{"compound": "monoclinic Cu₂Ga₂Se₃S", "space_group": "C2, monoclinic", "system": "at 4 GPa", "method": "r2SCAN", "unit-cell edge length a [angstrom]": 12.04, "cell length b [angstrom]": 5.453, "unit-cell parameter c [angstrom]": 5.435, "D_calc [g/cm³]": 5.568, "average nearest-neighbour interatomic distance [angstrom]": 2.297}
{"compound": "orthorhombic Nb₂Mo₂CN₂", "space_group": "Imm2, orthorhombic", "method": "r2SCAN", "unit-cell edge length a [angstrom]": 4.337, "cell length b [angstrom]": 4.371, "unit-cell parameter c [angstrom]": 8.520, "D_calc [g/cm³]": 8.590, "average nearest-neighbour interatomic distance [angstrom]": 2.141}
{"compound": "tetragonal ordered CdSe₀.₅Te₀.₅", "space_group": "I4̄2d, tetragonal", "system": "at 2 GPa", "method": "HSE06", "unit-cell edge length a [angstrom]": 6.268, "unit-cell parameter c [angstrom]": 12.52, "D_calc [g/cm³]": 5.826, "average nearest-neighbour interatomic distance [angstrom]": 2.676, "distance from tellurium to the closest atom in its first coordination shell [angstrom]": 2.794, "maximum first-shell bond length around tellurium [angstrom]": 2.794}
{"compound": "tetragonal BaLa₂ZnO₅", "space_group": "I4/mcm, tetragonal", "expt.": "a = 6.91, c = 11.598 Å (diffraction)", "method": "r2SCAN", "unit-cell edge length a [angstrom]": 6.904, "unit-cell parameter c [angstrom]": 11.59, "D_calc [g/cm³]": 6.739, "average nearest-neighbour interatomic distance [angstrom]": 2.212, "average distance between Ba and its 10 nearest neighbours [angstrom]": 2.955}